First-principles data

r2SCAN+rVV10 run on Ru2BeGe [P4/mmm, no. 123] finished: shear modulus = 112 GPa, Young's modulus = 291 GPa
r²SCAN run on K2Al2As2O7 [P-3m1, no. 164] finished: volume = 16 Å³/atom
r2SCAN+U run on KCaCuMg2V3O12 [C2/c, no. 15] (remark: the magnetic order is undecided) finished: largest atomic moment = 0.65 μB, magnetisation = 0.00 T, lead of parallel spins over the best other order = -0.5 meV per magnetic atom
r²SCAN run on Fe4Ir [I4/m] finished: tensile strain at the peak stress = 12 %, ideal tensile strength along c = 12.8 GPa
r²SCAN run on ringwoodite (magnesium orthosilicate) finished: formation energy = -3.0 eV/atom [experimental value: formation enthalpy = -3.18 eV/atom (spinel, 298 K)]
r²SCAN run on (110) Ba3Sb2O surface [Pbam, no. 55] finished: surface energy = 0.6 J/m2
r²SCAN run on (100) half-Heusler ScPdBi surface [F-43m, no. 216] (remark: may be polar) finished: surface energy = 1.2 J/m2
HSE06 run on indium phosphide (InP) finished: calculated least direct gap = 1.36 eV, calculated band gap with spin-orbit coupling = 1.32 eV [experimental value: band gap = 1.3 eV (sphalerite), band gap = 1.34 eV (cubic, 293 K)]
HSE06 run on LaCrO4 [P21/c] finished: Young's modulus in HSE06 = 113 GPa, shear modulus = 43 GPa, bulk modulus = 103 GPa, shear modulus of the softest plane and direction = 28.3 GPa
r²SCAN run on YSc5N6 [C2/m, no. 12] finished: formation energy = -2.1 eV/atom
r²SCAN run on HoMgNi2As2 [P-3m1, no. 164] finished: formation energy = -0.8 eV/atom
r²SCAN run on (110) MgGa2SnN4 surface [I-4, no. 82] (remark: may be polar) finished: surface energy = 2.0 J/m2
r2SCAN+U run on TbCu(SO4)(OH)3 [Pnma] finished: volume = 11 Å³/atom [experimental value: volume = 10.64 Å³/atom (223 K, diffraction)]
r2SCAN+U run on Co2Te3O8 [C2/c] finished: lead of the best altermagnetic order over the best other = -4.9 meV per magnetic atom
r²SCAN run on Ag2ZnSiS4 [Pc] finished: density = 4.36 g/cm³, energy above competing phases = -15 meV/atom, cohesive energy = 3.58 eV/atom [experimental value: density = 4.366 g/cm³ (monoclinic, calculated from X-ray cell)]
r²SCAN run on (10-11) SrAs2O6 surface [P-31m, no. 162] finished: surface energy = 0.7 J/m2
r²SCAN run on Rb3AuSn4 [Pmmn, no. 59] finished: bulk modulus = 16 GPa
HSE06 run on InSiAs [Imm2] finished: calculated least direct gap = 1.24 eV
r²SCAN run on Sr2HCl2F [P4/nmm, no. 129] finished: density = 3.74 g/cm³, energy above competing phases = 0 meV/atom, cohesive energy = 4.28 eV/atom
r²SCAN run on AlNb3O9 [P-6c2] finished: formation energy = -2.8 eV/atom
r²SCAN run on Ga4GeSb2Se [I-4] finished: magnetic moment = 0.0 μB/atom
r²SCAN run on SrAlH5 [Pbcm, no. 57] finished: formation energy = -0.4 eV/atom
AFQMC on the volume (with the RPA's size correction) run on monoclinic sodium hexafluoroaluminate finished: volume by AFQMC = 11.64 Å³ per atom, correction by AFQMC to the volume = 3.5 %, bulk modulus by AFQMC = 51 GPa [experimental value: volume = 11.74 Å³/atom (diffraction)]
r²SCAN run on rock-salt TiC [Fm-3m], element: C finished: mean screening shift of C 1s = -1.39 eV
HSE06 run on LiLa4NiO8 [Cmmm, no. 65] finished: volume = 13 Å³/atom
r2SCAN+rVV10 run on AgCuZnGeTe4 [I-4], (102) surface finished: surface energy = 0.5 J/m2
r²SCAN run on Ho3Fe2Ge4 [C2/m, no. 12] finished: shear modulus = 51 GPa, Young's modulus = 130 GPa
r2SCAN+rVV10 run on K6MgTe4 [P63mc] finished: bulk modulus = 17 GPa
r2SCAN+rVV10 run on Be3(PO4)2·2H2O [C2/c, no. 15] finished: volume = 9 Å³/atom [experimental value: volume = 9.15 Å³/atom (diffraction)]
r²SCAN run on Cs2SiS3 [C2/m] finished: magnetic moment = 0.0 μB/atom
r²SCAN run on Nb5Te4 [I4/m, no. 87] finished: bulk modulus = 81 GPa
r2SCAN+rVV10 run on (0001) InGeTe3 surface [P-31m, no. 162] finished: ionization potential = 5.5 eV